Simulation summary

Sc-Rh-In-Al compound ScRhInAl4 in P4/mmm, tetragonal
functional: PET-OMat-S (machine-learned potential)
lowest zone-center optical phonon frequency (negative if imaginary): 112.2 1/cm

infinite-layer SrCuO2, (100) in-plane biaxial strain of -2.4%
functional: DFT-PBEsol
V/N: 12.5 Å³/atom

HfZrSbP in P-6m2, hexagonal
functional: DFT-r2SCAN
volumetric mass density: 8.382 g cm⁻³
average nearest-neighbor distance ⟨dNN⟩: 2.676 Å
unit cell dimension a: 3.826 Å
length of lattice vector c: 13.21 Å
average of the 6 shortest interatomic distances from the Sb site: 2.944 Å

OsN3O3Br in P63mc, hexagonal
functional: rVV10
remark: without LO-TO splitting
maximum zone-center phonon frequency (no LO-TO splitting): 1764 1/cm

U-Ni-Cd-Sn compound U2NiCdSn2 in P-6m2, hexagonal
functional: DFT-HSE06
theoretical VBM–CBM gap: 0.00 eV

ruthenium germanide Ru3Ge in P63/mmc, hexagonal
functional: DFT-r2SCAN
volumetric mass density: 11.35 g cm⁻³
average nearest-neighbor distance ⟨dNN⟩: 2.634 Å
unit cell dimension a: 5.460 Å
length of lattice vector c: 4.258 Å
average of the 12 shortest interatomic distances from the Ru site: 2.692 Å

C38H22 in P21/c, monoclinic, P = 2 GPa
functional: HSE06+D3
theoretical VBM–CBM gap: 1.84 eV

Pd3Co in P63/mmc, -0.75% biaxial strain in the (0001) plane
functional: PBEsol+DMFT
largest paramagnetic-state d-shell local moment at long times: 1.861 μ_B
instantaneous d-shell moment (maximum over sites): 2.005 μ_B

Na-Au-Zn compound NaAu5Zn in I-4m2, tetragonal
functional: BLYP
V/N: 20.5 Å³/atom

nitrogen (N) in Immm, orthorhombic
functional: vdW-DF-cx
remark: doubtful
orientationally averaged effective hole mass (harmonic average): 4.133 m_e

AsTe2 in C2/m
functional: rev-vdW-DF2
theoretical VBM–CBM gap: 0.00 eV

Y-Ru-Ni compound Y4RuNi3 in I4/mmm, tetragonal, I4/mmm atomic arrangement with 50% mixed pairs
functional: DFT-PBEsol
ΔEf: -0.34 eV per atom

LiS in P63/mmc, +4.5% biaxial strain in the (0001) plane, other dimensions held
functional: TPSS
orientationally averaged effective hole mass (harmonic average): 0.920 m_e

orthorhombic magnesium silicon nitride, +1.6% [001] uniaxial strain
functional: DFT-HSE06
unit cell dimension a: 5.256 Å
lattice parameter b: 6.411 Å
length of lattice vector c: 5.058 Å
volumetric mass density: 3.133 g cm⁻³
average nearest-neighbor distance ⟨dNN⟩: 1.824 Å
shortest bond length from N to its first coordination sphere: 1.735 Å
experiment: MgSiN2 (Pna21): a = 5.271, b = 6.469, c = 4.984 Å (10 K, time-of-flight neutron powder diffraction, on the paper's own axes); unstrained MgSiN2 (Pna21): density 3140 kg/m³ (ceramic, 300 K)

lead mercury selenide PbHgSe2 in Amm2, orthorhombic
functional: r2SCAN+rVV10
longest Se bond length in the first coordination shell: 2.972 Å

SbNS2Cl6 in Immm
functional: r2SCAN+D4
remark: doubtful: it includes the strain energy of another functional's geometry
ΔEf: -0.54 eV per atom